Simulation summary

TaPtAl (space group I4mm) was studied in r2SCAN+D3(BJ), where its formation energy per atom equals -0.74 eV atom⁻¹.

Al$_{4}$NP$_{2}$Bi (space group Pmm2) was studied in r2SCAN, where its volume equals 19.5 A^3/atom.

Within HSE06, Na$_{2}$LiAs$_{9}$ (space group C2/m) is found to have a calculated energy gap of 0.00 eV.

Within r2SCAN, ScTi2InN (space group P4/mmm) is found to have a ρ of 5.716 g/cm^3, a mean nearest-neighbour (NN) spacing of 2.297 Å, an average distance d$_{avg}$ from Ti to the 2 nearest atoms of 2.098 Å and an average distance d$_{avg}$ from Sc to the 2 nearest atoms of 2.223 Å.

Within PBEsol, SrAl$_{2}$O$_{4}$ (space group C2) ((010) in-plane biaxial strain of +0.75%) is found to have a volume of 13.8 A^3/atom. Measurements on unstrained SrAl2O4 (P21) find a volume of 13.71 Å³/atom (diffraction).

Within HSE06, ordered Cs$_{0.25}$K$_{0.25}$Rb$_{0.5}$MgP (space group I4mm) (remark: without LO-TO splitting) is found to have a highest Γ-point phonon frequency of 341 cm-1.

BaPbF6 (space group R-3) (+6.75% shear strain between [1-100] and [0001]) was studied in HSE06+BSE, where its binding energy of the first direct exciton equals 2.091 eV, its lowest bright exciton energy equals 3.693 eV and its n$_{BSE}$(589 nm) equals 1.733.

Within PBEsol, In$_{4}$Ga$_{2}$As$_{3}$Sb$_{3}$ (space group P3m1) is found to have a lowest optical phonon frequency at Γ (imaginary shown as negative) of 23.88 cm-1.

Within r2SCAN+D3(BJ), SrNa$_{6}$F$_{8}$ (space group R$\bar{3}$) (remark: doubtful) is found to have an orientationally averaged effective hole mass (harmonic average) of 2.781 mₑ.

LiOsF6 (space group R-3) was studied in r2SCAN+SOC, where its calculated energy gap equals 1.66 eV.

Within DD-r2SCANH, GaSeI (space group C2/m) (on the lattice of AlSeI) is found to have a calculated min. direct gap of 2.811 eV.

Within HSE06, ordered Sc$_{2}$Mo$_{0.5}$W$_{0.5}$N$_{4}$ (space group F222) is found to have a volume of 12.8 A^3/atom.

Within r2SCAN+rVV10, Pd2Sn2Se5S (space group Cm) is found to have a formation energy per atom of -0.39 eV atom⁻¹.

wurtzite-derived Mg$_{2}$SbN$_{3}$ (space group Cmc2$_{1}$) was studied in r2SCAN, where its volume equals 13.5 A^3/atom.

Cd3Se2Te (space group P3m1) (+3% biaxial strain in the (0001) plane) was studied in PBEsol, where its volume equals 31.1 A^3/atom.

MgCdZnS3 (space group P1) was studied in HSE06, where its calculated min. direct gap equals 3.291 eV.

AgAuTe2 (space group C2/m) was studied in r2SCAN, where its formation energy per atom equals -0.10 eV atom⁻¹.

Within r2SCAN+rVV10, HfLiNi (space group I4mm) is found to have an in-plane ρλ product of 14.73 10⁻¹⁶ Ω m² and a (ρλ)_c of 19.29 10⁻¹⁶ Ω m².

Within r2SCAN+rVV10, SnAs (space group C2/m) (remark: doubtful: it includes the strain energy of another functional's geometry) is found to have a formation energy per atom of -0.09 eV atom⁻¹.

Within PBEsol, Ga2Te5 (space group I4/m) (+2.4% uniaxial strain along [001]) is found to have a lowest optical phonon frequency at Γ (imaginary shown as negative) of 58.02 cm-1.

Within GFN1-xTB (tight binding), GaAl$_{2}$P$_{3}$ (space group Immm) is found to have a volume of 17.7 A^3/atom.

Within rVV10, ZrVS$_{4}$ (space group Cm) is found to have an electronic DOS in a window of about ±0.2 eV centered on the Fermi energy of 0.428 states/eV per atom, a spin polarisation in the vicinity of the Fermi level of 74.61 %, a VRH shear modulus G of 20.85 GPa, a Hill Young's modulus E$_{H}$ of 54.69 GPa, a highest spin magnetic moment among all atomic sites of 0.940 Bohr magnetons and a Poisson's ratio ν$_{H}$ in the Hill approximation of 0.312.

Ga$_{2}$Al$_{3}$P$_{2}$N$_{3}$ (space group R3m) was studied in r2SCAN, where its formation energy per atom equals -0.64 eV atom⁻¹.

Within r2SCAN, WMo$_{2}$Al (space group Ama2) is found to have a λ$_{e}$-ph of 0.385 and a 300 K electron mean free path of 6.069 nm.

Within PET-MAD-S 1.6 (machine-learned potential), Pt2Mo-type MoNi$_{2}$ (space group Immm) is found to have a lowest optical phonon frequency at Γ (imaginary shown as negative) of 154.7 cm-1.

Within optB88-vdW, monoclinic SSeSn3Te3Zn2 (space group Cm) (remark: doubtful: it includes the strain energy of another functional's geometry) is found to have a formation energy per atom of -0.36 eV atom⁻¹.

antiperovskite Sr$_{3}$SnO (space group Pm$\bar{3}$m) ((001) in-plane biaxial strain of +1.2%) was studied in LDA, where its volume equals 26.1 A^3/atom.

Within WC, TiPd$_{5}$ (space group Cmmm) is found to have a volume of 14.6 A^3/atom.

Within PET-OMAD-S+D3(BJ) (machine-learned potential), ordered Mg$_{0.5}$Hg$_{0.5}$S (space group R$\bar{3}$m) ((0001) in-plane biaxial strain of -0.5%) is found to have an energy relative to the unstrained structure of 0.267 meV atom⁻¹ and a mean in-plane stress (negative in compression) of -0.394 GPa.

Cu2ZnGeS3Te (space group Cm) was studied in PBEsol, where its formation energy per atom equals -0.37 eV atom⁻¹.

BaBi (space group P-62m) was studied in PET-OMat-S (machine-learned potential), where its volume equals 46.7 A^3/atom.

Within PET-MAD-S 1.6+D3(BJ) (machine-learned potential), Ag$_{2}$ZrCl$_{6}$ (space group R$\bar{3}$) ((0001) in-plane biaxial strain of +2%) is found to have an energy relative to the unstrained structure of 2.131 meV atom⁻¹ and a mean in-plane stress (negative in compression) of 0.662 GPa.